With GFN1-xTB (tight binding), we obtain for Ge9Si (#160) (+1.2% biaxial strain in the (0001) plane) a volume of 25 Å^3/atom.
With DFT-LDA, we obtain for RbInZr2O6 (I-42m) (at 2 GPa) a calculated bandgap of 2.0 eV.
Calculations on cubic perovskite PbTiO3 with DFT-LDA yield a calculated bandgap of 1.5 eV.
Calculations on PtCuAl3 (#156) with PET-OMat-S (machine-learned potential) yield a heat of formation of -0.6 eV atom⁻¹.
Calculations on TaW2MoS8 (P-6m2) (+0.5% biaxial strain in the (0001) plane) with PBE+D3(BJ) yield a lattice constant a of 3.206 Å, a lattice parameter c of 24.05 Å, a volumetric mass density of 6.989 g/cm^3, a mean nearest-neighbour distance of 2.424 Å, a minimum first-shell distance around W of 2.418 Å and a distance from W to its farthest first-shell neighbor of 2.418 Å.
With SevenNet-l3i5 (machine-learned potential), we obtain for Ag3Sb (#25) (-0.8% uniaxial strain along [100]) (remark: doubtful: it relaxed to a cell whose proportions differ from the given one's by over 8%) a volume of 20 Å^3/atom. In experiments on unstrained Ag3Sb (Pmm2), the volume is 18.69 Å³/atom (diffraction).
With PET-OMat-S (machine-learned potential), we obtain for A15 V3As (Pm-3n) (+1.5% biaxial strain in the (110) plane) a lowest zone-center optical phonon frequency (negative if imaginary) of 141.2 cm⁻¹.
With PBE+D3(BJ), we obtain for GaAs (+1% uniaxial strain along [110]) a volume of 23 Å^3/atom. When unstrained GaAs (F-43m) is measured, the volume is 22.59 Å³/atom (diffraction).
Calculations on GaAl2P3 (#9) (+2.4% biaxial strain in the (010) plane) with GGA-PBE yield a distance from Ga to its farthest first-shell neighbor of 2.434 Å and an ε_zz (z normal to the (010) plane) of -1.230 %.
With r²SCAN, we obtain for Ta3VO10 (#6) (at 9 GPa) a calculated minimum direct energy gap of 2.183 eV.
With GGA-PBEsol, we obtain for InSc2AlO6 (#146) a volume of 11 Å^3/atom.
Calculations on Nb3Rh (#223) (-1.5% uniaxial strain along [110]) with GGA-PBE yield a volume of 17 Å^3/atom. In experiments on unstrained Nb3Rh (Pm-3n), the volume is 16.73 Å³/atom (diffraction).
Calculations on Fe3Co2Ni (Cmmm) (+1% biaxial strain in the (001) plane) with GGA-PBE yield a total magnetic moment per atom of 2.1 μB/atom.
Calculations on Al4P2AsSb (#25) with GGA-PBEsol yield a heat of formation of -0.4 eV atom⁻¹.
Calculations on HfZrN2 (#187) with PET-OMAD-S (machine-learned potential) yield a volume of 12 Å^3/atom.
Calculations on TaGe (#216) with GGA-PBE yield a volumetric mass density of 8.374 g/cm^3, a mean nearest-neighbour distance of 2.537 Å, a lattice constant a of 5.859 Å and a Ta-site bond length averaged over the 4 nearest neighbours of 2.537 Å.
With GGA-PBEsol, we obtain for BiRu2AsO6 (R3) a volume of 12 Å^3/atom.
With GGA-PBEsol, we obtain for ilmenite-type CaSnO3 (at 3 GPa) a calculated minimum direct energy gap of 3.471 eV.
With GGA-PBEsol, we obtain for HfZr3W2N6 (#164) a mean density of states in a window of roughly ±0.4 eV centred on E_F of 0.390 states/eV per atom.
With PET-MAD-S 1.6 (machine-learned potential), we obtain for Mg3ZnS2Se2 (#139) a heat of formation of -1.3 eV atom⁻¹.
With GGA-PBEsol, we obtain for Nb2VN3 (P-6m2) (+3.6% biaxial strain in the (0001) plane, other dimensions held) a mean density of states in a window of roughly ±0.4 eV centred on E_F of 0.259 states/eV per atom, a strain energy E_s of 59.17 meV per atom and an average of the two in-plane principal stresses (tension taken as positive) of 24.75 GPa.
Calculations on PtRh2Ni3Al6 (#25) with GGA-PBEsol yield a lattice constant a of 2.889 Å, a unit-cell edge length b of 5.839 Å, a lattice parameter c of 9.042 Å, a volumetric mass density of 8.044 g/cm^3, a mean nearest-neighbour distance of 2.528 Å and a minimum first-shell distance around Rh of 2.538 Å.
With r²SCAN, we obtain for InBN2 (#160) (at 4 GPa) a calculated bandgap of 1.2 eV.
Calculations on SnSi2Ge3 (#156) with PET-MAD-S 1.6 (machine-learned potential) yield a heat of formation of 0.1 eV atom⁻¹.
Calculations on MgMnGe (#129) (-2.25% uniaxial strain along [001], other dimensions held) with WC yield a mean density of states in a window of roughly ±0.2 eV centred on E_F of 0.572 states/eV per atom, a spin polarisation of the electronic states near the Fermi level of -21.73 % and a maximum site-projected spin moment of 2.042 μ_B. In experiments on unstrained MgMnGe (P4/nmm), the ordered moment is 3.3 μB (powder, for Mn, 2 K, neutron diffraction).
Calculations on AgBiO2 (#26) with DFT-LDA (remark: doubtful: it relaxed to a cell whose proportions differ from the given one's by over 8%) yield a volume of 15 Å^3/atom.
With GGA-PBE, we obtain for Si4CGe3 (#6) (+2.4% uniaxial strain along [001]) a strain energy E_s of 6.677 meV per atom and a uniaxial stress (+ tensile, − compressive) of 4.748 GPa.
Calculations on LuCuSn (#186) (+0.8% biaxial strain in the (10-10) plane) with PBE+rVV10L yield a mean density of states in a window of roughly ±0.2 eV centred on E_F of 0.153 states/eV per atom.
With revTPSS, we obtain for Ni2NCl (#115) an average Fermi velocity of 1.456 10⁵ m/s.
Calculations on NbMo (#65) with r²SCAN yield a mean density of states in a window of roughly ±0.2 eV centred on E_F of 0.572 states/eV per atom and an average Fermi velocity of 8.260 10⁵ m/s.
With PET-OMAD-S (machine-learned potential), we obtain for NbWC (P3m1) a lowest zone-center optical phonon frequency (negative if imaginary) of 130.6 cm⁻¹.
Calculations on In2GaAlP4 (#160) (+2.4% uniaxial strain along [11-20]) with GGA-PBE yield a volume of 24 Å^3/atom.